Q: What does SevenNet-l3i5 (machine-learned potential) give for L12 Pt3Ga (Pm-3m)?
A: The atomic volume is 15.4 A^3/atom.
Experimentally, Pt3Ga (P4/mbm) has a volume of 14.76 Å³/atom (diffraction).

Q: What does DFT (PBE) give for rock-salt TiN (Fm-3m) (-1.5% axial strain in the [001] direction)?
A: The atomic volume is 9.5 A^3/atom.
Experiment gives unstrained TiN (Fm-3m) a volume of 9.51 Å³/atom (diffraction).

Q: What does DFT (PBE) give for PdPtGeSi (Pm) (-3% biaxial strain in the (100) plane)?
A: The atomic volume is 15.6 A^3/atom.

Q: What does PET-OMat-S (machine-learned potential) give for tetragonal GaAlN2 (P4/mmm)?
A: The atomic volume is 9.1 A^3/atom.

Task: estimate the DFT (PBE) result for orthorhombic Ag3Sn (+1.5% isotropic strain within the (010) plane).
Answer: atomic volume 19.6 A^3/atom
As measured, unstrained Ag3Sn (Pmmn) has a volume of 18.49 Å³/atom (diffraction).

Task: estimate the DFT (PBEsol) result for trigonal MnZnO2 (P3m1) (ferromagnetic (10-10) sheets with alternating magnetization).
Answer: atomic volume 12.1 A^3/atom

Q: What does DFT (PBE) give for cubic Mg3ZnTe4 (P-43m)?
A: The atomic volume is 33.2 A^3/atom.

Q: What does revPBE+D3(BJ) give for tetragonal SrAl4 (I4/mmm) (+1.5% axial strain in the [001] direction)?
A: The atomic volume is 21.2 A^3/atom.